## Ge3SiSn2 (P3m1)
r2SCAN+rVV10 results
volume: 26.0 Å³ per atom

## CaTiO3 (calcium titanium trioxide) (Imma)
rigid-ion Morse (force field) results
volume: 11.3 Å³ per atom
measured: CaTiO3 (Pnma): volume 11.17 Å³/atom (diffraction)

## NiAs-type magnesium selenide, (0001) biaxial strain, ε = +0.75%
GGA-PBEsol results
volume: 20.5 Å³ per atom

## C3MoNTi3 (Amm2)
r²SCAN results
volume: 10.0 Å³ per atom

## Y6AlGaCN (F-43m)
r2SCAN+rVV10 results
volume: 22.1 Å³ per atom

## TaW2Mo (C2/m)
DFT-LDA results
volume: 15.7 Å³ per atom

## AsBrCl2Zn3 (Pm)
GGA-PBEsol results
volume: 25.2 Å³ per atom

## SnSe (stannous selenide) (I4/mmm), at 2 gigapascals
r2SCAN+rVV10 results
volume: 26.9 Å³ per atom
measured: SnSe (Fm-3m) at ambient pressure: volume 27.27 Å³/atom (diffraction)

## CdSe4SnZn (I-4), (001) biaxial strain, ε = +1%
GGA-PBEsol results
volume: 26.6 Å³ per atom

## BeCd2HgTe4 (I-42m)
GGA-PBEsol results
volume: 30.6 Å³ per atom

## BN2Sc (P2/m)
GGA-PBEsol results
volume: 9.9 Å³ per atom

## Al2SSi (I-42d), uniaxially strained by -1% along [100]
r²SCAN results
volume: 21.5 Å³ per atom

## CdSnO3 (cadmium metastannate) (P21/m), uniaxially strained by -1.5% along [010]
r²SCAN results
volume: 14.9 Å³ per atom

## spinel MgV2O4 (Fd-3m), -0.8% uniaxial strain along [001]
SevenNet-0 (machine-learned potential) results
remark: not the ground state
volume: 11.2 Å³ per atom
measured: unstrained MgV2O4 (Fd-3m): volume 10.66 Å³/atom (diffraction)

## N2OTaY (Pmc21)
PET-OMat-S (machine-learned potential) results
volume: 12.8 Å³ per atom

## MgInGaHfO6 (R3)
r2SCAN+D3(BJ) results
volume: 11.2 Å³ per atom

## orthorhombic yttrium indate, at 4.5 gigapascals
HSE results
volume: 12.5 Å³ per atom
measured: YInO3 (P63cm) at ambient pressure: volume 13.86 Å³/atom (diffraction)

## AsLaNRu (P4/nmm)
PET-OMat-S (machine-learned potential) results
volume: 17.5 Å³ per atom

## LuAu4Sn (P6/mmm)
PET-OMat-S (machine-learned potential) results
volume: 20.7 Å³ per atom

## B8 baria
GGA-PBEsol results
volume: 19.9 Å³ per atom

## AgAlNi2O4 (I-42m), (110) biaxial strain, ε = +2.4%
r²SCAN results
volume: 11.8 Å³ per atom

## AgCuGeHgSe4 (I-4), (100) biaxial strain, ε = +1%
HISS results
volume: 24.8 Å³ per atom

## Al3Bi2GaN2 (Cmm2)
r²SCAN results
volume: 19.9 Å³ per atom

## TaPd6Zn (P4/mmm)
GGA-PBEsol results
volume: 14.6 Å³ per atom